| Formula | Space group | Case | Functional | Remark | Result | expt. |
|---|---|---|---|---|---|---|
| Sn₂Ca | #164 | +3% axial strain in the [112̄0] direction | LDA | - | min. optical phonon freq. at Γ (imag. as negative) 138.0 1/cm | - |
| W₅TaTi₂ | #12 | +4.5% biaxial strain in (001), no Poisson relaxation | AM05 | - | near-Fermi-level density of states (DOS, window half-width ≈ 0.2 eV) 0.966 states/eV per atom | - |
| Sc₂Te | #139 | biaxially strained by +1.5% in the (001) plane | PBEsol | without LO-TO splitting | highest optical phonon frequency at Γ 279 1/cm | - |
| Sn₂Ta₅Hf | #115 | - | PET-OMat-S (machine-learned potential) | - | G_VRH 38.77 GPa; VRH-averaged elastic modulus E 107.5 GPa; ω_max(Γ) of the simulation cell 208.4 1/cm; formation energy referenced to the Pm3̄n phases of Hf₃Sn and Ta₃Sn 25.02 meV/atom; polycrystalline Poisson's ratio ν (Hill average) 0.387; speed of sound (longitudinal, polycrystalline) 3.844 km/s | - |
| nickel monoboride (NiB) | #63 | - | HISS | - | atomic volume 8 A^3/atom | volume 8.02 Å³/atom (diffraction) |
| In2AlGaB2N6 | P1 | at 4.5 GPa | r2SCAN | without LO-TO splitting | highest optical phonon frequency at Γ 1306 1/cm | - |
| NiMnFe | #107 | - | MACE-MPA-0 (machine-learned potential) | without LO-TO splitting | highest optical phonon frequency at Γ 215 1/cm | - |
| VSc₃N₄ | #65 | - | r2SCAN | - | theoretical density 4.705 g cm⁻³; mean nearest-neighbour distance 2.181 Å; length of lattice vector a 6.221 Å; cell length b 8.847 Å; lattice parameter c 3.102 Å; average of the 6 shortest interatomic distances from the V site 2.163 Å | - |
| Bi₂Sc₆SbS₃ | #12 | -0.8% axial strain in the [010] direction | MACE-MPA-0 (machine-learned potential) | - | min. optical phonon freq. at Γ (imag. as negative) 66.11 1/cm | - |
| scheelite-type yttrium orthovanadate | #88 | +2% axial strain in the [001] direction | LDA | - | strain energy Es 2.449 meV/atom; σ (uniaxial, tension positive) 3.439 GPa | - |
| germanium-IV | - | - | HISS | - | near-Fermi-level density of states (DOS, window half-width ≈ 0.4 eV) 0.073 states/eV per atom; ω_max(Γ) of the simulation cell 271.4 1/cm | - |
| Ga₂Zn₃O₆ | #160 | - | PET-OMat-S (machine-learned potential) | - | min. optical phonon freq. at Γ (imag. as negative) 57.87 1/cm; average lattice thermal conductivity at 300 K 8.273 W/(m·K); lattice thermal conductivity perpendicular to the c axis at 300 K 8.456 W/(m·K); phonon thermal conductivity along the c-axis at 300 K 7.906 W/(m·K); isotropic average of the lattice thermal conductivity tensor at 300 K in the absence of isotopic disorder 8.491 W/(m·K) | - |